Calculated properties

orthorhombic Hg2CdSeTe2 in Imm2, orthorhombic, at 3 GPa | OFR2 | volume per atom 30.7 Å³/atom
La3YAl4S12 in Pm | optB88-vdW | theoretical Eg^dir 2.366 eV
B2 NiMn, +3% uniaxial strain along [111] | MACE-MPA-0 (machine-learned potential) | volume per atom 12.9 Å³/atom [experiment: unstrained NiMn (Pm-3m): volume = 13.23 Å³/atom (diffraction)]
Cd3HgMn2Te6 in P3m1 | PBEsol (remark: not the ground state; without LO-TO splitting) | highest phonon wavenumber at q = 0 (without LO–TO splitting) 198 cm^-1
tetragonal ordered Ge0.75Si0.25 in P-4m2, tetragonal, +3% uniaxial strain along [001] | Tersoff (force field) | elastic strain energy 6.839 meV per atom | uniaxial stress (+ tensile, − compressive) 3.349 GPa
orthorhombic LaZnInGa2 in Imm2, orthorhombic | r2SCAN | heat of formation -0.53 eV/atom
wurtzite InN in P63mc, -1.5% biaxial strain in the (10-10) plane | PBEsol | volume per atom 15.3 Å³/atom [experiment: unstrained InN (P63mc): volume = 15.39 Å³/atom (diffraction)]
α-silver gallium oxide in R-3m, rhombohedral | r2SCAN | unit-cell edge length a 2.984 Å | lattice parameter c 18.63 Å | crystal density 7.270 g/cm³ | mean nearest-neighbor separation 2.020 Å | mean separation ⟨d⟩ between gallium and its 6 closest neighbors 1.993 Å [experiment: a = 2.989, c = 18.534 Å (3-layer polytype, powder)]
RhAu2Zn3 in P4/mmm | rev-vdW-DF2 | DOS within ~0.4 eV of EF 0.275 states/eV per atom
orthorhombic CaHfNb2B8 in Immm, orthorhombic | r²SCAN+SOC | volume per atom 9.9 Å³/atom
rhombohedral barium hexafluorostannate (BaSnF6) in R-3, rhombohedral | LDA | heat of formation -3.39 eV/atom
tetragonal YAl3N4 in I-42m, tetragonal, on the lattice of YGa3N4 | r2SCAN | lowest optical phonon frequency at Γ (imaginary shown as negative) 230.5 cm^-1 | orientationally averaged electronic relative permittivity εr,∞ 5.175 | orientationally averaged refractive index in the long-wavelength limit 2.275 | extraordinary minus ordinary refractive index 0.011